DFT results

Within DFT (PBE), CoSe in P6₃/mmc (pressurized to 1.5 GPa) is found to have a volume of 14.5 Å³ per atom. Experimentally, CoSe (P63/mmc) at ambient pressure has a volume of 15.12 Å³/atom (diffraction).